Calculated properties

According to PET-MAD-S 1.6 (machine-learned potential), YPt₂InSb (space group P4/nmm, #129) has a ΔH_f of -0.7 eV atom⁻¹.
According to DFT-PBEsol, W₂MoO₉ (space group Cmmm, #65) ((001) plane strained biaxially by +2.4%) (remark: doubtful: the gap is so narrow that the bands may be inverted) has a hole effective mass m_h* harmonically averaged over directions of 1.882 m_0.
According to DFT-r2SCAN, MgZn₅O₆ (space group P3m1, #156) (-1% [11̄00] uniaxial strain) has a cell volume per atom of 12 Å3/atom.
At the PBEsol+D3(BJ) level, CuPt-ordered GaAlAs₂ shows a cell volume per atom of 22 Å3/atom.
According to r²SCAN+D3(BJ), CsCl-type cesium iodide has a calculated minimum direct band gap of 4.705 eV. When it is measured, the band gap is 6.0 eV.
At the SCAN level, TiSnS4 (space group P3m1) (remark: doubtful: it includes the strain energy of another functional's geometry) shows a ΔH_f of -1.0 eV atom⁻¹.
At the PET-OMAD-S (machine-learned potential) level, RuPtNi2Al8 (space group C2) (+1.12% shear strain between [010] and [100]) shows an E_strained − E_unstrained of 0.310 meV per atom and a shear component of the stress tensor of 0.596 GPa.
At the DFT-PBE level, Pt10In2CS (space group Pmmm) shows a density of 16.74 g/cm^3, a mean distance to the closest neighbouring atom of 2.497 Å, a lattice parameter a of 4.139 Å, a unit-cell parameter b of 7.056 Å, a unit-cell edge length c of 7.558 Å and a ⟨d_NN⟩ (S site, 8-fold coordination) of 2.480 Å.
According to PBE0, rock-salt lithium chloride (space group Fm3̄m, #225) (under 6 GPa) has a calculated E_g of 9.4 eV. Measurements on LiCl (rock salt, Fm-3m) at ambient pressure find a band gap of 9.4 eV (mostly low-temperature values).
According to DFT-r2SCAN, Rb₂BiPb₃ (space group R3̄m, #166) (cell parameters taken from K₂BiPb₃) (remark: doubtful) has a DOS within ~0.2 eV of E_F of 0.483 states/eV per atom.
At the DFT-PBEsol level, LuGaO3 (space group P3m1) (-3.6% biaxial strain in the (0001) plane) (remark: without LO-TO splitting) shows a highest phonon wavenumber at q = 0 (without LO–TO splitting) of 715 cm^-1.
According to SevenNet-l3i5 (machine-learned potential), Ti₂TaNi₂PdGe₃ (space group Amm2, #38) has a cell volume per atom of 15 Å3/atom.
At the DFT-PBE level, Mg₅CdO₆ (space group C2/m, #12) ((001) plane strained biaxially by +0.75%) shows an effective mass of electrons of 0.32 m_0.
According to MACE-MPA-0 (machine-learned potential), niobium phosphide (NbP) (space group P6̄m2, #187) has a cell volume per atom of 15 Å3/atom.
At the PET-OMat-S (machine-learned potential) level, SnBeSe₂ (space group R3̄m, #166) shows a B_0 of 62 GPa.
According to DFT (LDA), 1T-SnSSe (under 1.5 GPa) has a calculated E_g of 0.4 eV. Measurements on SnSSe (alloy, P-3m1) find a band gap of 1.59 eV (nanostructure, diffuse reflectance).
According to DFT-PBEsol, Ga4AlSb5 (space group I-4) has a calculated E_g of 0.3 eV. Measurements on Al0.2Ga0.8Sb (alloy, F-43m) find a band gap of 0.94 eV (300 K, cast ingot, p-type 8.6e17 to 2.8e18 cm-3, optical).
At the DFT-PBEsol level, Mo₂NbN₃ (space group P6̄, #174) (+0.75% [0001] uniaxial strain) shows a DOS within ~0.2 eV of E_F of 0.780 states/eV per atom, an E_strained − E_unstrained of 0.744 meV per atom and a uniaxial stress (tension positive) of 3.367 GPa.
According to PET-OMat-S (machine-learned potential), TiWRh₂ (space group P4/mmm, #123) has a B_0 of 228 GPa.
At the MACE-MPA-0 (machine-learned potential) level, Fe₂CuAl (space group Pmmm, #47) (remark: without LO-TO splitting) shows a highest phonon wavenumber at q = 0 (without LO–TO splitting) of 325 cm^-1.
According to rev-vdW-DF2, NiPd3 (space group Pm-3m) has a DOS within ~0.2 eV of E_F of 1.811 states/eV per atom, a mean carrier speed at the Fermi energy of 2.565 10⁵ m/s, a spin polarization near the Fermi level of -52.77 %, a shear modulus (VRH average) of 61.04 GPa, a polycrystalline Young's modulus (Hill) of 165.1 GPa and an elastic stiffness coefficient c11 of 235.1 GPa.
According to rigid-ion Morse (force field), TiZrO₄ (space group R3̄m, #166) (under 6 GPa) has a cell volume per atom of 10 Å3/atom.
At the DFT-PBE level, ScAlN₂ (space group P4/mmm, #123) ((110) plane strained biaxially by -2%) shows a perpendicular strain ε_⊥ along the (110) normal of 1.384 %.
According to DFT-PBE, WMo₃N₄ (space group P6̄m2, #187) (remark: doubtful: it includes the strain energy of another functional's geometry) has a ΔH_f of -0.4 eV atom⁻¹.
According to DFT-PBEsol, KAl₄O₆I (space group P6/mmm, #191) (remark: doubtful) has a hole effective mass m_h* harmonically averaged over directions of 6.959 m_0.
According to DFT-PBEsol, Ce₂NiSi₃ (space group P6̄m2, #187) (-1.5% [112̄0] uniaxial strain) has a calculated E_g of 0.0 eV.
According to MACE-MPA-0 (machine-learned potential), Cu₂GaScO₄ (space group P3̄m1, #164) has a shear modulus (VRH average) of 45.51 GPa, a polycrystalline Young's modulus (Hill) of 122.3 GPa, an elastic stiffness coefficient c11 of 184.9 GPa, an elastic stiffness coefficient c12 of 76.51 GPa, an elastic stiffness coefficient c13 of 89.39 GPa and an elastic stiffness coefficient c33 of 347.1 GPa.
According to EAM (force field), Mg₃Cu₅ (space group C222, #21) has a cell volume per atom of 16 Å3/atom.
According to rev-vdW-DF2, Sc2B3N5 (space group Fmm2) has a calculated E_g of 0.5 eV.
At the MACE-MPA-0+D3(BJ) (machine-learned potential) level, Cu₂ScAlO₄ (space group C2/m, #12) shows a ΔH_f of -2.3 eV atom⁻¹.
According to DFT-r2SCAN, NiAuSn₈ (space group C222, #21) has a ΔH_f of 0.0 eV atom⁻¹.
At the DFT-r2SCAN level, Pt₃Ni₃Ge₂Si (space group Pm, #6) shows a calculated E_g of 0.0 eV.